{"formula": "tellurium trioxide (TeO3)", "sg": "No. 227", "xc": "HSE06 hybrid DFT", "calculated band gap [eV]": 2.2, "experiment": "TeO3 (VF3-type rhombohedral (phase I, beta-TeO3), R-3c): band gap 3.25 eV (powder)"}
{"formula": "Ni2SnO4", "sg": "Fd-3m", "xc": "r2SCAN+U+rVV10", "calculated band gap [eV]": 1.3}
{"formula": "Ta49Si23", "sg": "No. 89", "xc": "r2SCAN meta-GGA", "calculated band gap [eV]": 0.0}
{"formula": "Rb2PtTeO5", "sg": "No. 11", "xc": "HSE06 hybrid DFT", "calculated band gap [eV]": 2.9}
{"formula": "A15 V3Pt", "xc": "r2SCAN meta-GGA", "calculated band gap [eV]": 0.0, "experiment": "band gap 0 eV (a metal, no gap)"}
{"formula": "Na2Ba3HgPo2Te2", "sg": "No. 129", "xc": "G0W0 with spin-orbit coupling", "calculated band gap [eV]": 1.5}
{"formula": "lithium indium oxide (LiInO2)", "sg": "No. 62", "xc": "DD-r2SCANH with spin-orbit coupling", "calculated band gap [eV]": 5.0, "experiment": "LiInO2 (tetragonal, I41/amd): band gap 4.0 eV (powder, UV-vis diffuse reflectance)"}
{"formula": "BaB2S", "sg": "No. 123", "xc": "r2SCAN+rVV10", "calculated band gap [eV]": 0.5}
{"formula": "CsCuHgSiS4", "sg": "No. 24", "xc": "HSEsol", "calculated band gap [eV]": 3.3}
{"formula": "ZnBe4Te5", "sg": "No. 160", "xc": "r2SCAN meta-GGA", "calculated band gap [eV]": 2.1}
{"formula": "Mg3WO6", "sg": "No. 206", "xc": "HSE06 hybrid DFT", "calculated band gap [eV]": 4.9}
{"formula": "NaAg3Ge2O6", "sg": "No. 12", "xc": "HSE06 hybrid DFT", "calculated band gap [eV]": 1.8}
{"formula": "PtTi35N36", "sg": "No. 123", "xc": "r2SCAN meta-GGA", "calculated band gap [eV]": 0.0}
{"formula": "Bi2GeS4", "sg": "No. 166", "xc": "HSE06 hybrid DFT", "calculated band gap [eV]": 1.2}
{"formula": "La2MoO6", "sg": "No. 121", "xc": "HSE06 hybrid DFT", "calculated band gap [eV]": 5.2, "experiment": "band gap 3.65 eV (powder, absorption edge from reflection spectrum)"}
{"formula": "TiTaAuB", "sg": "No. 63", "xc": "r2SCAN meta-GGA", "calculated band gap [eV]": 0.0}
{"formula": "CsAlAs2Se5", "sg": "P1", "xc": "HSE06 hybrid DFT", "calculated band gap [eV]": 2.2}
{"formula": "Y2Co2NiSi", "sg": "No. 63", "xc": "r2SCAN meta-GGA", "calculated band gap [eV]": 0.0}
{"formula": "Mg2CdAs2", "sg": "No. 164", "xc": "HSE06 hybrid DFT", "calculated band gap [eV]": 0.8}
{"formula": "Rb12BaY13SbS25", "sg": "No. 146", "xc": "HSE06 hybrid DFT", "calculated band gap [eV]": 1.9}
{"formula": "MgSnO2(OH)2", "sg": "No. 6", "xc": "HSE06 hybrid DFT", "calculated band gap [eV]": 4.6}
{"formula": "Ba3GaTe4Cl", "sg": "No. 140", "xc": "r2SCAN+rVV10", "calculated band gap [eV]": 1.7}
{"formula": "Mg31SnO32", "sg": "Pm-3m", "xc": "r2SCAN meta-GGA", "calculated band gap [eV]": 2.6}
{"formula": "rubidium hexatitanate (Rb2Ti6O13)", "sg": "No. 12", "xc": "DD-r2SCANH with spin-orbit coupling", "calculated band gap [eV]": 5.0}